TeSe2 in C2, (201) surface
functional: r2SCAN+rVV10
surface energy: 0.28 J/m2

ZnMn3Te4 in P4/nmm
functional: r2SCAN+rVV10
volume: 28.4 Å³/atom

Ti$_2$K$_3$NH$_3$OF$_{15}$ in P1
functional: r2SCAN
volume: 14.0 Å³/atom

Zr$_3$O$_7$ in P-1
functional: r2SCAN+rVV10
density: 5.50 g/cm³
energy above competing phases: 68 meV/atom
cohesive energy: 7.15 eV/atom

Sn2NbSiS6 in P1
functional: r2SCAN+rVV10
largest atomic moment: 0.33 μB
lead of parallel spins over the best other order: -7 meV per magnetic atom

KSnSb in P63mc
functional: r2SCAN
calculated band gap: 0.56 eV
experiment: band gap = 0.54 eV (powder, diffuse reflectance)

Mo$_5$P$_3$ in Pm
functional: r2SCAN+rVV10
net magnetic moment: 0.00 μB/atom

Bi$_2$CaO$_6$(0001) surface in P-31m
functional: r2SCAN
remark: perhaps lowered by a distortion
surface energy: 1.41 J/m2

AlBe$_3$Mn$_{12}$Nb$_8$(201) surface in P2/m
functional: r2SCAN
surface energy: 2.51 J/m2

MgNb2O6 in P3, (10-11) surface
functional: r2SCAN
surface energy: 1.01 J/m2

Sc$_2$Te$_2$Se in Fdd2
functional: r2SCAN+rVV10
net magnetic moment: 0.00 μB/atom

Mo$_2$RhTe$_4$ in P-1
functional: r2SCAN+rVV10
volume: 21.9 Å³/atom

Cs2O in Fm-3m, (310) surface
functional: r2SCAN
remark: perhaps lowered by a distortion
surface energy: 0.15 J/m2

Pd$_3$Ni$_2$ in R-3m, double counting: fixed, bands: pbesol, kelvin: 600
functional: PBEsol+DMFT at 600 K with a fixed double counting
magnetic ions' share of the states at the poorer edge of the gap by DMFT, taken as 0 if there is no gap or a wide band sets it: 0.00 %

AlGaMnTe$_4$ in P-1
functional: r2SCAN+rVV10
shear modulus: 12 GPa
Young's modulus: 29 GPa

AuCu$_4$PO$_4$ in P1
functional: r2SCAN+rVV10
volume: 11.6 Å³/atom